Compound; Space group; System; Functional; Remark; Work function Φ [eV]; experiment
B19 WIr; -; (100) surface plane, film thickness 8.9 Å; r2SCAN; -; 5.04; -
monoclinic TaAs2; C2/m; (100) surface plane, film thickness 4.1 Å; r2SCAN; -; 5.22; -
cubic LiNiAl2; Fm-3m; (110) surface plane, film thickness 6.2 Å; PBE; -; 3.88; -
MnP-type ZrTe; Pnma; (001) surface plane, film thickness 10.5 Å; PBEsol; -; 3.86; -
Ir2P; -; (111) slab, ~10 Å thick, outermost Ir replaced by Rh; PBE; -; 4.51; -
orthorhombic Ag2CuSn; Pmn2_1; (100) surface plane, film thickness 7.1 Å; r2SCAN; -; 4.49; -
hexagonal PtTe; P6_3/mmc; (10-10) surface plane, film thickness 18.3 Å; PBE; -; 4.62; -
MnP-type PdSi; -; (010) surface plane, film thickness 6.9 Å; PBE; -; 4.60; -
hexagonal CrMo3C2N2; P-6m2; (11-20) surface plane, film thickness 4.2 Å; r2SCAN; doubtful; 4.05; -
Co2Ag2Al3; Cm; (010) surface, 5.7 Å film; PW91; -; 3.87; -
trigonal CuAl3; P-3m1; (10-10) surface plane, film thickness 9.7 Å; PBEsol; -; 4.11; -
ZrTaC2; R-3m; (11-20) surface, 4.8 Å film; PBEsol; -; 3.81; -
LuIn3; Pm-3m; (111) surface, 5.2 Å film; r2SCAN; -; 3.70; -
Mn3Pt; P63/mmc; (0001) surface, 5.9 Å film; LDA; doubtful; 5.54; -
Te; -; (0001) slab, ~14 Å thick, outermost Te replaced by Se; HSEsol; doubtful: this k-mesh is coarse for a metal; 5.25; -
Ta2VC3; Immm; (001) surface, 18.6 Å film; PBE; -; 3.98; -
trigonal AgCu2; P-3m1; (11-20) surface plane, film thickness 4.0 Å; PBEsol; -; 4.46; -
LaPt2Si2; P4/nmm; (110) surface, 4.3 Å film; r2SCAN; -; 3.89; -
TiNbMo2; Imm2; (010) surface, 8.8 Å film; r²SCAN+rVV10; -; 4.59; -
hexagonal PtAg; P-6m2; (11-20) surface plane, film thickness 5.6 Å; PBEsol+SOC; -; 4.71; -
Hf2ZrSe6; -; Ta_Hf center in a sheet, 25% Ta substitution; PBEsol; -; 5.23; -
cubic LiNiCdIn; F-43m; (110) surface plane, film thickness 6.8 Å; PBEsol; -; 4.08; -
NbWMo; Fmm2; (010) surface, 6.8 Å film; PBEsol; -; 4.80; -
B2 NiAl; -; (110) surface plane, film thickness 8.1 Å; RPBE; -; 4.63; work function = 4.8 eV (single crystal, (110) face)
rock-salt YAs; Fm-3m; (001) surface plane, film thickness 17.2 Å; r2SCAN; -; 4.00; -
BiSbTe3; -; As_Te center (next to 2 Bi and 4 Sb) in a sheet, 8.33% As substitution; PBE; -; 5.15; -
tetragonal TaNbC2; P4/mmm; (110) surface plane, film thickness 6.7 Å; optB88-vdW; -; 3.82; -
cubic HfCoSi; F-43m; (110) surface plane, film thickness 6.1 Å; r²SCAN+rVV10; doubtful; 4.13; -
ScIr3; -; (111) film, about 9 Å thick; PBE; -; 4.52; -
hexagonal ScHf3; P6_3/mmc; (0001) surface plane, film thickness 10.1 Å; PW91; -; 4.20; -
hexagonal Pt2Si; -; (10-10) surface plane, film thickness 16.9 Å; PBEsol; -; 5.21; Pt2Si (I4/mmm): work function = 5.6 eV
orthorhombic PtNiSi2; Pmc2_1; (010) surface plane, film thickness 17.3 Å; r2SCAN; -; 4.70; -